According to r²SCAN, tetragonal Al1 As6 Ga3 In2 (P-4m2, no. 115) (remark: without LO-TO splitting) has a top optical phonon of 372 cm-1. According to r²SCAN, α-V2O5 (-3% biaxial strain in the (100) plane) (remark: without LO-TO splitting) has a top optical phonon of 1052 cm-1. Experimentally, unstrained V2O5 (Pmmn) has a highest zone-centre phonon of 992 cm⁻¹ (Raman spectroscopy). According to r²SCAN, orthorhombic N3 Sc2 Y1 (Pmmn, no. 59) (remark: without LO-TO splitting) has a top optical phonon of 642 cm-1. At the HISS level, tetragonal La2 Mg1 N1 Zn1 (P4/mmm, no. 123) (at 4.5 GPa) (remark: without LO-TO splitting) shows a top optical phonon of 580 cm-1. At the SevenNet-l3i5+D3(BJ) (machine-learned potential) level, 3R-Lu2CCl2 (at 4.5 GPa) (remark: without LO-TO splitting) shows a top optical phonon of 471 cm-1. According to r²SCAN, tetragonal Ag2 B1 Ga1 Se4 (I-4, no. 82) (remark: without LO-TO splitting) has a top optical phonon of 536 cm-1. At the r²SCAN level, orthorhombic Mo1 Ta7 (Cmmm, no. 65) (-1.6% biaxial strain in the (010) plane) (remark: without LO-TO splitting) shows a top optical phonon of 207 cm-1. At the PET-OMat-S (machine-learned potential) level, FeZn2Cu (P4/mmm) (remark: without LO-TO splitting) shows a top optical phonon of 243 cm-1. According to SevenNet-0 (machine-learned potential), monoclinic Hf10 Pb1 Si1 (C2/m, no. 12) (on the lattice of Ti10PbSi) (remark: doubtful: it relaxed to a cell whose proportions differ from the given one's by over 8%; without LO-TO splitting) has a top optical phonon of 365 cm-1. At the GFN1-xTB (tight binding) level, trigonal As3 Ga2 In2 Sb1 (P3m1, no. 156) (at 0.5 GPa) (remark: without LO-TO splitting) shows a top optical phonon of 251 cm-1. At the DFT-LDA level, tetragonal Al1 Li1 O2 (I-42d, no. 122) (remark: without LO-TO splitting) shows a top optical phonon of 776 cm-1. At the r²SCAN+D3(BJ) level, MgHfO3 (R-3) (on the lattice of CdHfO3) (remark: without LO-TO splitting) shows a top optical phonon of 606 cm-1.